RbO$_{3}$Cl (P2$_{1}$/m), in the KO$_{3}$Cl lattice | HSE06+BSE | lowest direct exciton binding energy 3.344 eV | energy of the first bright exciton 4.798 eV | refractive index at 589 nm including excitonic effects 1.650 [experiment: unstrained RbO3Cl (R3m): refractive index = 1.572 (at 589 nm, in the basal plane)]
Ga$_{7}$AlTe$_{8}$ (P3m1) | rVV10 (remark: without LO-TO splitting) | ω$_{max}$(Γ) 367 cm^-1
Hg2SnGeAs2P2 (C2) | PET-MAD-S 1.6 (machine-learned potential) | atomic volume 25.4 Å³ per atom
MgY$_{2}$Rh (P4/mmm) | LDA | E$_{form}$ -0.47 eV per atom
HfZrRu$_{2}$Sb$_{2}$ (P$\bar{4}$m2), ε_[110] = -1.2%, uniaxial | HSE06 | DOS within ~0.2 eV of E$_{F}$ 1.012 states/eV per atom | ΔE vs. the undeformed cell 1.491 meV atom⁻¹ | uniaxial normal stress (compression negative) -1.969 GPa
Hg$_{2}$SeS (Cmmm) | HSE06 (remark: doubtful: the gap is so narrow that the bands may be inverted) | hole eff. mass (directional harmonic avg.) 0.052 mₑ
MgTe (R3m), -1% biaxial strain in the (0001) plane | r2SCAN | atomic volume 33.4 Å³ per atom [experiment: unstrained MgTe (P63mc): volume = 32.42 Å³/atom (diffraction)]
Hf4GeSi (I422) | PET-OMat-S (machine-learned potential) | E$_{form}$ -0.69 eV per atom